Q: What does PBEsol give for neutral palladium on the iron site in Fe2Pd3Ni3 (space group Pmmm) (32-atom simulation cell)?
A: The average nearest-neighbor outward relaxation at the defect site is 0.048 angstrom and the maximum change in position of a host atom is 0.076 angstrom.

Q: What does HSE06 give for O substituting for B in SrRh2B2 (space group Fddd) (1 in 12)?
A: The electronic DOS in a window of about ±0.4 eV centered on the Fermi energy is 0.188 states/eV per atom.

Task: estimate the HISS result for MgSnN2 (space group Pna21).
Answer: calculated E_g 3.07 eV
When MgSnN2 (alloy, Fm-3m) is measured, the band gap is 2.3 eV.

Task: estimate the PBEsol result for a neutral vacancy on the tantalum sublattice in tantalum pentoxide (Ta2O5) (space group Cmcm) (42-atom simulation cell) (remark: doubtful: the cell isn't fully relaxed).
Answer: M_tot per cell 1 μB and largest local spin magnetic moment μ_spin 0.458 μB

Task: estimate the r²SCAN result for Ni substituting for Cu in Ba2Cu2SSe2 (space group C2/m) (1 in 8).
Answer: cell parameter a 12.28 angstrom, b 4.186 angstrom, length of lattice vector c 7.775 angstrom, average bond length at the dopant site (6 nearest neighbors) 2.550 angstrom and ΔV_atom/V_atom -0.198 %

Task: estimate the TM result for LaPdGeN (space group P4/nmm).
Answer: electronic DOS in a window of about ±0.4 eV centered on the Fermi energy 0.368 states/eV per atom

Task: estimate the PBEsol result for a (100) slab of Zr6MoRh (space group I4/mmm) (7.0 Å thin film).
Answer: electronic DOS in a window of about ±0.2 eV centered on the Fermi energy 0.949 states/eV per atom

Q: What does TM give for a neutral vacancy on the tellurium sublattice in Hg4S2SeTe (space group I-42m) (32-atom supercell, referenced to the pure elements) (remark: doubtful: it includes the strain energy of another functional's geometry)?
A: The energy of formation is 1.16 eV.

Task: estimate the DD-r2SCANH result for cadmium-site manganese (site 2 of 3) in MgCdS2 (space group P3m1) (1 out of 9).
Answer: calculated largest spacing between adjacent energy levels near the Fermi level 3.511 eV, calculated HOMO-LUMO energy gap ΔE_HL 3.511 eV, M_tot per cell 5 μB and largest local spin magnetic moment μ_spin 4.499 μB

Task: estimate the HSE06 result for Pb4Cd3S5Te2 (space group P1).
Answer: calculated largest spacing between adjacent energy levels near the Fermi level 1.244 eV and calculated HOMO-LUMO energy gap ΔE_HL 1.244 eV

Task: estimate the HSE06 result for a neutral vacancy on the antimony sublattice (site 1 of 5) in Bi5Sb7 (space group Cm) (36-atom simulation cell).
Answer: calculated HOMO-LUMO energy gap ΔE_HL 0.000 eV

Task: estimate the HISS result for copper-site tantalum (site 1 of 2) in Cu3Nb2O8 (space group P-1) (1 out of 6) (remark: not the ground state).
Answer: calculated HOMO-LUMO energy gap ΔE_HL 1.503 eV, M_tot per cell 2 μB and largest local spin magnetic moment μ_spin 0.784 μB

Task: estimate the r²SCAN result for a (010) slab of ZrMo2B4 (space group Immm) (8.2 Å thin film).
Answer: γ_surf 3.55 J m-2

Q: What does HSE06 give for In5AlAs2P4 (space group P1)?
A: The P–neighbour distance averaged over the 4 closest atoms is 2.533 angstrom.

Q: What does PBEsol give for MnNiP (space group P4/nmm)?
A: The atomic volume is 11.0 A^3/atom.

Task: estimate the HSE06 result for FePd3Pt (space group Cm).
Answer: electronic DOS in a window of about ±0.4 eV centered on the Fermi energy 0.521 states/eV per atom, spin polarization near E_F -56.70 %, largest local spin magnetic moment μ_spin 3.795 μB and FePt4–FePd4 mixing energy (I4/m endmembers as reference) -2.655 meV atom⁻¹